HSE06+D3(BJ) run on tetragonal V5Se2 (I4/mmm) finished: density of states within about 0.2 eV of the Fermi level = 0.630 states/eV per atom
DFT-r2SCAN run on orthorhombic SnCoFeCuGe (Pmma), spins parallel finished: net magnetic moment = 0.37 μB per atom
HISS run on tetragonal In2Cu2NiAgZr2 (P-4m2) finished: calculated band gap = 0.00 eV
evGW0@r²SCAN run on monoclinic InCuSeS (Cc) finished: calculated band gap = 0.38 eV [expt.: InCuSeS (alloy, I-42d): band gap = 1.2 eV]